Ni$_2$ZrB$_2$ (I4/mmm) by r2SCAN => DOS near E$_F$ (about ±0.4 eV) 0.538 states/eV per atom, largest normal-mode wavenumber at the simulation cell's Brillouin-zone center 664.0 1/cm
RbSi2N2I3 (Pmmn) by r2SCAN (remark: doubtful) => DOS near E$_F$ (about ±0.4 eV) 0.240 states/eV per atom
Pd$_3$TeSe (R3) by optB88-vdW => DOS near E$_F$ (about ±0.4 eV) 0.411 states/eV per atom
AlCdIr$_2$ (Cmmm) by r²SCAN+SOC => DOS near E$_F$ (about ±0.4 eV) 0.434 states/eV per atom
Zn$_4$AgInLa$_6$ (I4/mmm), constrained to the Y$_6$InAgZn$_4$ lattice by r²SCAN+SOC => DOS near E$_F$ (about ±0.4 eV) 0.803 states/eV per atom
Cu$_2$NiPt (P4/mmm) by PBEsol => DOS near E$_F$ (about ±0.4 eV) 1.381 states/eV per atom
InPd$_9$Sb$_2$ (P-3m1), +2.25% shear, axes [0001] and [1-100] by r2SCAN => DOS near E$_F$ (about ±0.4 eV) 0.355 states/eV per atom, strain-induced change in total energy 1.246 meV per atom, tangential stress 1.077 GPa
In$_3$Sc$_6$CdMg$_2$ (C2/m), (100) in-plane biaxial strain of +1.2% by HISS => DOS near E$_F$ (about ±0.4 eV) 0.503 states/eV per atom, strain-induced change in total energy 2.631 meV per atom, ⟨σ$_∥$⟩ (tension positive) 1.503 GPa
Ga$_2$AlLa$_3$Ba$_3$Si$_3$ (C2) by PBEsol => DOS near E$_F$ (about ±0.4 eV) 0.747 states/eV per atom
Co$_6$Ru$_2$FeLa$_3$ (C2/m) by HSE12 => DOS near E$_F$ (about ±0.4 eV) 0.435 states/eV per atom, spin polarization near the Fermi level -19.29 %, maximum site-projected spin moment 3.176 μ_B, ΔE$_{mix}$ vs. R-3m LaRuCo$_2$ and R-3m LaFeCo$_2$ 1.323 meV per atom
Nb$_2$CrCN$_2$ (Immm), (010) in-plane biaxial strain of +1.5% by PBEsol => DOS near E$_F$ (about ±0.4 eV) 0.475 states/eV per atom, largest normal-mode wavenumber at the simulation cell's Brillouin-zone center 699.6 1/cm, maximum site-projected spin moment 2.034 μ_B, ⟨σ$_∥$⟩ (tension positive) 8.056 GPa
TiTeSe$_2$S$_2$ (P-1), (100) in-plane biaxial strain of +1.2% by LDA => DOS near E$_F$ (about ±0.4 eV) 0.323 states/eV per atom, strain-induced change in total energy 1.818 meV per atom, ⟨σ$_∥$⟩ (tension positive) 1.088 GPa
tetragonal CoFe by HSE06 => DOS near E$_F$ (about ±0.4 eV) 0.152 states/eV per atom, spin polarization near the Fermi level 63.12 %, largest normal-mode wavenumber at the simulation cell's Brillouin-zone center 302.0 1/cm, maximum site-projected spin moment 3.337 μ_B [experiment: CoFe (Pm-3m): ordered moment 2.9 μB (for Fe)]
Rh$_2$MgCaN$_2$ (P4/mmm) by MS-PBEl => DOS near E$_F$ (about ±0.4 eV) 0.478 states/eV per atom
ZnGePSb (Cm) by PBEsol => DOS near E$_F$ (about ±0.4 eV) 0.082 states/eV per atom, largest normal-mode wavenumber at the simulation cell's Brillouin-zone center 356.8 1/cm
Co2Al2SiGe (Imma) by HSE06 => DOS near E$_F$ (about ±0.4 eV) 0.238 states/eV per atom, spin polarization near the Fermi level 10.70 %, largest normal-mode wavenumber at the simulation cell's Brillouin-zone center 429.7 1/cm, maximum site-projected spin moment 0.822 μ_B
delta′-NbN (P6$_3$/mmc) by AM05 => DOS near E$_F$ (about ±0.4 eV) 0.220 states/eV per atom
BiWO$_4$ (Pnc2) by optB88-vdW => DOS near E$_F$ (about ±0.4 eV) 0.279 states/eV per atom
CrV$_3$Zr$_4$Ge$_4$ (C2/m), at 10 GPa by LDA => DOS near E$_F$ (about ±0.4 eV) 0.509 states/eV per atom
HfMoS4 (C2/c) by SOGGA => DOS near E$_F$ (about ±0.4 eV) 0.472 states/eV per atom
TiTa2C2 (Immm) by r²SCAN+SOC => DOS near E$_F$ (about ±0.4 eV) 0.431 states/eV per atom
Ga$_2$AlZr$_6$C$_3$ (C2/m) by HSE03 => DOS near E$_F$ (about ±0.4 eV) 0.300 states/eV per atom, ΔE$_{mix}$ vs. R-3m Zr$_2$GaC and R-3m Zr$_2$AlC 3.000 meV per atom
Au$_3$AgCa$_8$ (P422) by PBEsol (remark: doubtful) => DOS near E$_F$ (about ±0.4 eV) 0.745 states/eV per atom
Y$_8$Si$_5$C (I-4), (001) in-plane biaxial strain of +2.4% by HSE06 => DOS near E$_F$ (about ±0.4 eV) 0.269 states/eV per atom, strain-induced change in total energy 14.40 meV per atom, ⟨σ$_∥$⟩ (tension positive) 3.889 GPa
YAuCuIn (Imm2) by LDA => DOS near E$_F$ (about ±0.4 eV) 0.390 states/eV per atom
Sb$_6$GaP$_4$As$_3$ (R3m), constrained to the In$_6$GaP$_4$As$_3$ lattice by r2SCAN => DOS near E$_F$ (about ±0.4 eV) 0.467 states/eV per atom
RhNi$_3$Mg$_8$ (C2/m) by PBEsol => DOS near E$_F$ (about ±0.4 eV) 0.452 states/eV per atom, largest normal-mode wavenumber at the simulation cell's Brillouin-zone center 319.8 1/cm, ΔE$_{mix}$ vs. I4/mmm Mg$_2$Rh and I4/mmm Mg$_2$Ni 0.958 meV per atom
W2O2Cl3F3 (Pm) by rVV10 => DOS near E$_F$ (about ±0.4 eV) 0.621 states/eV per atom, arithmetic mean of the Voigt and Reuss shear moduli 22.09 GPa, Hill-averaged Young's modulus 55.85 GPa, largest normal-mode wavenumber at the simulation cell's Brillouin-zone center 795.9 1/cm, Poisson's ratio from the Hill-averaged bulk and shear moduli 0.264
Pd4Pt2Ge3 (Amm2) by LDA => DOS near E$_F$ (about ±0.4 eV) 0.224 states/eV per atom
Zn$_3$Rh$_3$Ir$_3$VTa$_2$ (Imm2) by AM05 => DOS near E$_F$ (about ±0.4 eV) 0.464 states/eV per atom
L10 MnPt, uniaxially strained by +0.8% along [001] by rev-vdW-DF2 (remark: doubtful: the run may have ended in a false, metastable or unconverged electronic or spin state) => DOS near E$_F$ (about ±0.4 eV) 0.575 states/eV per atom, maximum site-projected spin moment 3.597 μ_B [experiment: unstrained MnPt (P4/mmm): ordered moment 4.3 μB (powder, for Mn, 295 K, neutron diffraction)]
GaTi$_3$N (Pm-3m) by vdW-DF3-opt1 => DOS near E$_F$ (about ±0.4 eV) 1.063 states/eV per atom, largest normal-mode wavenumber at the simulation cell's Brillouin-zone center 669.6 1/cm